anatase TiO2, shear strain of +3% between the [100] and [001] directions by HSE => calculated energy gap 3.64 eV [measured: unstrained TiO2 (anatase, I41/amd): band gap 3.2 eV]
rhombohedral Ba3MoO6 (R-3) by GW (G0W0 from HSE06) => calculated energy gap 4.34 eV
tetragonal Ta2Mo2GeSi (P4mm) by HSEsol => calculated energy gap 0.00 eV
orthorhombic Ta7Mo (Cmmm) by GGA-PBEsol => calculated energy gap 0.00 eV